Task: estimate the DFT (PBE) result for a (100)-oriented STe₂Zn₃ surface in I4̄m2, tetragonal (4.2 Å slab).
Answer: electron affinity 3.46 eV

Task: estimate the LAK result for ordered Li₃SbSe₁.₅S₁.₅ in P1, triclinic (remark: doubtful: it includes the strain energy of another functional's geometry).
Answer: formation energy -0.97 eV per atom

Task: estimate the DFT (PBE) result for a (110)-oriented CoGa₂Ru surface in P4/mmm, tetragonal (4.1 Å slab) (remark: doubtful: it includes the strain energy of another functional's geometry).
Answer: surface energy 1.59 J/m²

Q: What does optB86b-vdW give for a (112̄0)-oriented SSeSn₃Te surface in P3m1, trigonal (8.5 Å slab)?
A: The ionization energy is 4.66 eV.

Task: estimate the PBE+D3(BJ) result for zinc-site gallium (Ga(Zn)) (site 2 of 4) in MgO₃Zn₂ in Cm, monoclinic (1 of 12 replaced).
Answer: calculated widest gap near the Fermi level 1.213 eV and calculated gap between filled and empty levels 0.000 eV
Measurements on MgO3Zn2 (alloy, P63mc) find a band gap of 3.99 eV (film, optical transmission).

Task: estimate the PET-OMat-S (machine-learned potential) result for chalcopyrite AIS.
Answer: formation energy -0.45 eV per atom

Task: estimate the DFT (PBEsol) result for the (111) surface plane of elemental silver (Ag) in Fm3̄m, cubic (9.4 Å slab).
Answer: surface energy 0.99 J/m²
Experiment gives Ag (Fm-3m) a mean surface energy of 1.14 J/m² (crystal-vapour).

Q: What does DFT (PBEsol) give for the (110) surface of chalcopyrite CuInSe2 in I-42d (6.1 Å film)?
A: The surface energy is 0.39 J/m².

Task: estimate the DFT (PBEsol) result for Al2Cu in C2/m.
Answer: density of states within about 0.2 eV of the Fermi level 0.307 states/eV per atom

Q: What does DFT-LDA give for the (100) surface of MoGeSi in Pmn21 (8.4 Å film)?
A: The calculated band gap is 0.00 eV.

Q: What does PBEsol+U give for ordered SrHf₀.₅Zr₀.₅O₃ in P4/mbm, tetragonal (remark: doubtful)?
A: The hole mass (harmonic mean over directions) is 2.568 m_e.

Q: What does HSE03 give for AgP₂Se₆V in C2, monoclinic?
A: The magnetic moment is 0.20 μB per atom.
Experiment gives it a saturation moment per atom of 0.15 μB (isothermal magnetization).

Task: estimate the r²SCAN+D3(BJ) result for a two-dimensional structure of ordered Sn₀.₅Ge₀.₅Te₂.
Answer: density of states within about 0.4 eV of the Fermi level 0.527 states/eV per atom

Task: estimate the r2SCAN meta-GGA result for the (11-20) surface of CuPt-ordered Ga2PAs in R3m (7.8 Å film).
Answer: ionization energy 5.39 eV

Task: estimate the r2SCAN meta-GGA result for the (010) surface of alpha-PbF2 in Pnma (5.8 Å film).
Answer: electron affinity 1.50 eV

Task: estimate the HSE06@PBE result for the (010) surface plane of tantalum(V) oxide (Ta₂O₅) in Pmmn, orthorhombic (13.0 Å slab).
Answer: ionization energy 6.81 eV